Band gap, by material and method

BiHg4S2Cl5 (P21): calculated: r2SCAN+rVV10 2.76 eV; HSE06+D3 3.31 eV; HSE06 3.26 eV; DD-RSH-CAM 3.80 eV | expt.: 2.52 eV (powder, diffuse reflectance)
Bi2Te3 (R-3m): calculated: MS-B86bl 0.00 eV; mBJ 0.53 eV; HSE06 0.56 eV; r2SCAN 0.46 eV; GW (G₀W₀@PBE) 0.48 eV; GW (G₀W₀@PBEsol) 0.46 eV; PBE0 1.06 eV; rev-vdW-DF2 0.26 eV | expt.: 0.13 eV (298 K)
Ca2CdTeO6 (P21/c): calculated: r2SCANh 3.73 eV; r2SCAN 2.79 eV; GLLB-SC 4.22 eV; r2SCAN+rVV10 2.82 eV; HSE06 3.77 eV | expt.: 3.9 eV (powder, diffuse reflectance)
GdSF (P4/nmm): calculated: r2SCAN 1.45 eV; r2SCAN+rVV10 1.38 eV; r2SCAN+SOC 1.31 eV; LDA 0.83 eV; B3PW91 2.23 eV; HSE06 1.91 eV; PBE 1.29 eV; PBEsol 0.89 eV | expt.: 2.53 eV (optical absorption edge)